Q: What does r2SCAN give for rock salt hafnium mononitride?
A: The compression modulus is 284 GPa.
As measured, HfN (Fm-3m) has a bulk modulus of 260 GPa.

Task: estimate the r2SCAN result for BaMgZnP2 [P-3m1, #164].
Answer: compression modulus 59 GPa